{"formula": "Ba₃GeO₅", "sg": "I4/mcm", "xc": "r²SCAN", "atomic volume [Å3/atom]": 17}
{"formula": "Al₄As₃P", "sg": "Pmm2", "xc": "PBE", "remark": "doubtful", "hole conductivity effective mass (directional harmonic mean) [m_0]": 0.290}
{"formula": "CdIMgP", "sg": "P3m1", "case": "(0001)-plane biaxial strain: +0.5%", "xc": "PBE+D3(BJ)", "strain along the (0001) plane normal [%]": -0.271}
{"formula": "Be₃CoF₉Rb", "sg": "P6̄c2", "xc": "r²SCAN", "max. atomic spin moment m_s [μ_B]": 2.770}
{"formula": "LiRu₂Tl", "sg": "I4/mmm", "xc": "PBEsol", "electronic density of states near the Fermi level (within about 0.2 eV) [states/eV per atom]": 1.318, "mean Fermi velocity ⟨v_F⟩ [10⁵ m/s]": 3.669, "spin polarization P close to the Fermi level [%]": -3.29, "max. atomic spin moment m_s [μ_B]": 0.689}
{"formula": "CoMnSc", "sg": "Amm2", "case": "(100)-plane biaxial strain: +2%", "xc": "PBE", "remark": "doubtful", "total magnetic moment per atom [Bohr magnetons per atom]": 0.5}
{"formula": "fcc nickel", "xc": "LDA", "atomic volume [Å3/atom]": 10, "expt.": "volume 10.94 Å³/atom (diffraction)"}
{"formula": "AlAs₄Ga₃", "sg": "P4̄m2", "xc": "r2SCAN+D3(BJ)", "atomic volume [Å3/atom]": 22}